| Compound | Symmetry | Theory | Debye temperature T<sub>D</sub> [K] | observed |
|---|---|---|---|---|
| alpha-CsCl | Pm-3m | HSEsol | 167 | Debye temperature = 168 K (CsCl structure, from elastic constants, near 0 K) |
| RuIn3 | P42/mnm | r2SCAN0 | 320 | Debye temperature = 258 K (single crystal, calorimetric, specific heat) |
| fluorite calcium fluoride | - | r2SCAN0 | 529 | Debye temperature = 474 K (from Debye-type fit to thermal expansion) |
| orthorhombic zinc monoantimonide | Pbca, No. 61 | PBE0 | 267 | Debye temperature = 248 K (orthorhombic ZnSb, single crystal, calorimetric, heat capacity) |
| YAB (YAl3(BO3)4) | R32 | PBE0 | 790 | Debye temperature = 820 K (calorimetric, approximate value, from 1.5-25 K data, specific heat) |
| YbB6 | Pm-3m | HSEsol | 627 | Debye temperature = 265 K |
| gamma′-trinickel aluminide | Pm-3m, No. 221 | r2SCANh | 545 | Debye temperature = 467 K (Cu3Au type, calorimetric, from fit over 10 to 15 K, heat capacity) |
| hexagonal CuDyGe | P6<sub>3</sub>mc, No. 186 | HSEsol | 345 | - |